Computed values

| crystal | symmetry | theory | remark | result | experiment |
|---|---|---|---|---|---|
| Na5(HPO4)(PO4) | Pmn21 | HSE06 | - | calculated band gap 5.47 eV | - |
| monoclinic Sn17In2 | C2 | r2SCAN | - | density 5.36 g/cm³; energy above competing phases 60 meV/atom; cohesive energy 3.11 eV/atom | - |
| CdGeS3 | I-42d | r2SCAN | - | volume 24.7 Å³/atom | - |
| monoclinic KSb2 | C2/m | r2SCAN+rVV10 | - | net magnetic moment 0.00 μB/atom | - |
| tetragonal BeHgF4 | I4_1/a | r2SCAN | - | bulk modulus 105 GPa | - |
| monoclinic ZrNaCl4 | P2/m | HSE06+D3 | - | formation energy -2.01 eV/atom | - |
| orthorhombic Sn2AlY5 | Cmcm | r2SCAN | - | net magnetic moment 0.00 μB/atom | - |
| orthorhombic AuPtRa2 | Amm2 | PBEsol with the coupling to phonons | - | Sommerfeld coefficient γ 5.53 mJ/(mol K²) | - |
| La4PoO4Se | P4/mmm | r2SCAN | - | net magnetic moment 0.00 μB/atom | - |
| irarsite (IrAsS) | P2_13 | r2SCAN | - | density 10.13 g/cm³; energy above competing phases 6 meV/atom; cohesive energy 5.01 eV/atom | IrAsS (pyrite-type derivative): density = 10.23 g/cm³ (298 K, X-ray density) |
| tetragonal MgLi2GeS4 | P-42m | r2SCAN | - | density 1.85 g/cm³; energy above competing phases 71 meV/atom; cohesive energy 3.70 eV/atom | - |
| La2AsI2 | P-3m1 | phonons alone in PBEsol, at 300 K | - | mean free path of electrons at 300 K 8.4 nm | - |
| tetragonal Zn2IrMg | I4/mmm | a learned potential, quasi-harmonic to first order, on a structure that the potential relaxed and DFT didn't | - | thermal expansion along c at 300 K by a learned potential 12.6 10⁻⁶/K | - |
| ZrRhBi | F-43m | r2SCAN+rVV10 | - | mean electron effective mass 1.29 m_e | - |
| rhombohedral AcBrF2 | R-3m | r2SCAN+rVV10 | - | formation energy -3.89 eV/atom | - |
| hexagonal PdTh2Si3 | P6/mmm | r2SCAN | - | density 8.67 g/cm³; energy above competing phases 22 meV/atom; cohesive energy 5.90 eV/atom; states at Fermi level 0.45 per eV per atom | - |
| monoclinic Na2KH3 | C2/m | r2SCAN+rVV10 | - | formation energy -0.27 eV/atom | - |
| CsBrCl4 | I4/mcm | r2SCAN+rVV10 | - | volume 35.0 Å³/atom | - |
| orthorhombic ThBN | Cmcm | phonons alone in r2SCAN, at 300 K | - | mean free path of electrons at 300 K in r2SCAN 11.1 nm | - |
| hexagonal AlCuLi | P-62m | PBEsol, Reuss's bound at 300 K | - | Reuss bulk modulus at 300 K by PBEsol 73 GPa | - |
| orthorhombic GaY | Cmcm | phonons alone in PBEsol, at 300 K | - | mean free path of electrons at 300 K 3.4 nm | - |
| tetragonal Ta2Ti | I4/mmm | r2SCAN | - | density 12.79 g/cm³; states at Fermi level 1.93 per eV per atom | - |
| orthorhombic Al4Ca3Si4 | Immm | r2SCAN | - | width of the hyperbolic range of photon energy 0.00 eV; chroma C* 6; lightness L* 83; redness a* -3; yellowness b* 6; least plasma energy over polarisations 3.35 eV | - |
| Ba2SmTaO6 | R-3 | r2SCAN | - | electronic permittivity 4.31; lowest optical vibration at Γ 21 cm⁻¹; highest vibration at Γ, with the longitudinal shift 807 cm⁻¹; mean frequency of the polar vibrations 118 cm⁻¹ | - |
| rhombohedral GeAsH | R3m | PBEsol | - | density 3.59 g/cm³ | - |
| HfTiSi2 | Amm2 | r2SCAN | - | volume 15.9 Å³/atom | - |
| trigonal MgTb6O6Cl8 | P-3m1 | r2SCAN | 4f moments left out | net magnetic moment 0.00 μB/atom | - |
| orthorhombic TiBa2O4 | Fmm2 | DD-r2SCANH with spin-orbit coupling | - | excess of the least direct gap over the band gap by DD-r2SCANH 0.14 eV | - |
| orthorhombic K2Te3 | Pnma | r2SCAN | - | calculated least direct gap 1.00 eV | - |
| monoclinic HgCaBr4 | C2/m | r2SCAN+rVV10 | - | volume 30.7 Å³/atom | - |
| AuAsTe4 | P2/m | PBEsol | - | net magnetic moment 0.00 μB/atom | - |
| ilmenite NiTiO3 | R-3 | r2SCAN+U | - | formation energy -2.39 eV/atom | formation enthalpy = -1202 kJ/mol (298 K, Kubaschewski's thermochemical tables) |